Simulation summary

r2SCAN gives dimagnesium carbide (Mg₂C) [Fm3̄m] a K0 of 98 GPa. Experimentally, it has a bulk modulus of 87 GPa (cubic).
r2SCAN gives cubic Ag2O [Pn-3m] a volume per atom of 17.9 A^3/atom. As measured, Ag2O (Pn-3m) has a volume of 17.98 Å³/atom (diffraction).